Calculated properties

SevenNet-0 (machine-learned potential) run on ordered Ga1.5Al0.5O3 (space group R3), neutral Al-site vacancy (V_Al), 40-atom supercell, referenced to the pure elements finished: E_f = 11.75 eV
DFT-r2SCAN run on tin hafnium germanide SnHfGe2 (space group R3m), As substituting for Ge (As_Ge) (next to 3 Hf and 1 Sn), 12.5% As doping finished: density of electronic states g(E) within roughly 0.4 eV on either side of the Fermi level = 0.240 states/eV per atom
DFT-PBE run on Au-Ag compound AuAg2 (space group P-3m1), (0001) surface, t_film = 7.2 Å (remark: doubtful) finished: density of electronic states g(E) within roughly 0.2 eV on either side of the Fermi level = 0.325 states/eV per atom
HSE03 run on Pb4SnS2Te3(11-20) surface (space group R-3m), t_film = 4.4 Å finished: ionization energy = 5.01 eV
DFT-PBEsol run on WMoGeSi3 (space group P21/m), neutral Si-on-W antisite, 24-atom cell, from the pure elements (remark: doubtful: it includes the strain energy of another functional's geometry) finished: E_f = 4.22 eV
DFT-PBE run on scandium zinc aluminum oxide ScZnAlO4 (space group R3m) finished: calculated largest gap near EF = 3.302 eV, calculated energy separation between the highest filled and lowest empty states = 3.302 eV
DFT-PBE run on fcc Ag finished: average volume per atom = 17.8 Å^3/atom [lab value: volume = 17.06 Å³/atom (diffraction)]
DFT-r2SCAN run on SiGe5(100) surface (space group I-4m2), 4.0 Å slab, dangling bonds saturated with H finished: calculated band gap = 2.26 eV